| formula | space group | case | method | remark | result | measured |
|---|---|---|---|---|---|---|
| strontium gallium germanide (SrGaGe2) | Cmcm, #63 | - | r2SCAN meta-GGA | - | formation energy -0.39 eV/atom | - |
| Ga2GeO5 | Cmcm | (110) surface | r2SCAN meta-GGA | - | ionization potential 7.35 eV | - |
| Ca3Cu4Sn4 intermetallic | Immm, #71 | (110) surface plane | r2SCAN meta-GGA | - | surface energy 0.89 J/m2 | - |
| Sb2Sc5Si2 | Cmce, #64 | - | r²SCAN+rVV10 | - | volume 21.3 Å³/atom | - |
| DyGaO3 | Pnma | - | HSE06 hybrid DFT | 4f levels left out | theoretical least direct gap 5.74 eV; theoretical band gap with spin-orbit coupling 5.72 eV | - |
| Sr2GeO4 | I4/mmm | (001) surface | r²SCAN+U | - | surface energy 0.68 J/m2 | - |
| hafnium platinum silicide (HfPt5Si) | P4/mmm, #123 | - | r2SCAN meta-GGA | - | shear modulus 93 GPa; Young's modulus 247 GPa | - |
| PrPt4In intermetallic | F-43m, #216 | (100) surface plane | r2SCAN meta-GGA | - | work function 3.27 eV | - |
| lead telluride (Pb8Te) | I4/mmm, #139 | - | r²SCAN+rVV10 | - | elongation of the equilibrium shape 1.05; flatness of the equilibrium shape 1; mean surface energy of the equilibrium shape 0.44 J/m²; formation energy of a 5 nm particle 0.091 eV per atom; sphericity of the equilibrium shape 0.98; share of the equilibrium shape on {001} 1.2 % | - |
| Br2I4Rb2Tc | I4/mmm, #139 | - | r²SCAN+rVV10 | - | magnetic moment 0.00 μB/atom | - |
| Ir2Pt intermetallic | P-3m1, #164 | - | r²SCAN+rVV10 | - | bulk modulus 350 GPa | - |
| rock-salt MgSe | - | - | the RPA on the bulk modulus (on r²SCAN's orbitals) | - | bulk modulus by the RPA 70 GPa | bulk modulus = 62.8 GPa (powder, energy-dispersive X-ray diffraction under pressure) |
| Y3HfSb5 | P63/mcm | - | r²SCAN+rVV10 | - | bulk modulus 74 GPa | - |
| Ba3F2O5Sc2 | I4/mmm, #139 | - | r2SCAN meta-GGA | - | volume 15.9 Å³/atom | - |
| O5SiW | Pnma, #62 | neutral O monovacancy | r2SCAN meta-GGA | - | change of the net moment by a vacancy 0.99 μB | - |
| copper niobium oxide (CuNb3O8) | P21/c, #14 | - | r²SCAN+rVV10 | - | density 5.69 g/cm³; energy above competing phases 15 meV/atom; cohesive energy 6.53 eV/atom | - |
| pyrite-type PdSb2 | - | - | r²SCAN+rVV10 | - | formation energy -0.35 eV/atom | - |
| Br24Cl12Cs12CuPb11 | P-1, #2 | - | HSEsol | - | theoretical band gap 1.96 eV | - |
| magnesium mercury selenide (MgHg3Se4) | P-43m, #215 | - | r²SCAN with spin-orbit coupling | - | valley splitting of the valence edge in r2SCAN 0.000 meV | - |
| Fe3AlSi2 | P4/mmm | interstitial O | r2SCAN meta-GGA | - | binding energy of one added O atom 0.78 eV; volume that one added O atom takes up 7.7 Å³; change of the cell's net moment with one O atom added 0.00 μB | - |
| Ba2O7Sb2 | Imma, #74 | - | r2SCAN meta-GGA | - | magnetic moment 0.00 μB/atom | - |
| Sc3GeN2 | P63/mmc | - | r2SCAN meta-GGA | - | surface energy of the lowest termination of the easiest face 1.38 J/m²; work function of the lowest termination of the easiest face 2.94 eV | - |
| H2KN | P21/m, #11 | scheme: MBD-FI, parts: layers | HSE06+TS (on r²SCAN+rVV10's structures) | unreliable with an alkali metal | exfoliation energy in HSE06+TS 105.5 meV/Å² | - |
| HfGe2 | Cmcm | - | r2SCAN meta-GGA | - | formation energy -0.49 eV/atom | - |